Computed values

Q: What does r²SCAN, Reuss's bound at 300 K give for V2CrGa (space group F-43m)?
A: The Reuss bulk modulus KR at 300 K (r2SCAN) is 109.7 GPa.

Q: What does r²SCAN, Reuss's bound at 300 K give for CaB2C16 (space group Cm, #8)?
A: The Reuss bulk modulus KR at 300 K (r2SCAN) is 30.5 GPa.

Q: What does r²SCAN, Reuss's bound at 300 K give for ScBa2SbO6 (space group Fm-3m, #225)?
A: The Reuss bulk modulus KR at 300 K (r2SCAN) is 147.1 GPa.

Task: estimate the r²SCAN, Reuss's bound at 300 K result for Cu3Dy3Sb4 (space group I-43d, #220).
Answer: Reuss bulk modulus KR at 300 K (r2SCAN) 80.1 GPa

Q: What does r²SCAN, Reuss's bound at 300 K give for RhBO3 (space group R-3c, #167)?
A: The Reuss bulk modulus KR at 300 K (r2SCAN) is 211.0 GPa.

Q: What does r²SCAN, Reuss's bound at 300 K give for Be2SiO4 (beryllium orthosilicate) (space group R-3, #148)?
A: The Reuss bulk modulus KR at 300 K (r2SCAN) is 183.2 GPa.
Experiment gives it a bulk modulus of 201 GPa (high-pressure X-ray diffraction).

Q: What does r²SCAN, Reuss's bound at 300 K give for Be2GeO4 (space group I-4)?
A: The Reuss bulk modulus KR at 300 K (r2SCAN) is 142.7 GPa.

Q: What does r²SCAN, Reuss's bound at 300 K give for BeAl2O4 (beryllium aluminium oxide) (space group R-3, #148)?
A: The Reuss bulk modulus KR at 300 K (r2SCAN) is 168.4 GPa.
Measurements on BeAl2O4 (olivine, Pnma) find a bulk modulus of 242 GPa (single crystal, 300 K, isothermal, K' fixed at 4, natural sample, high-pressure X-ray diffraction).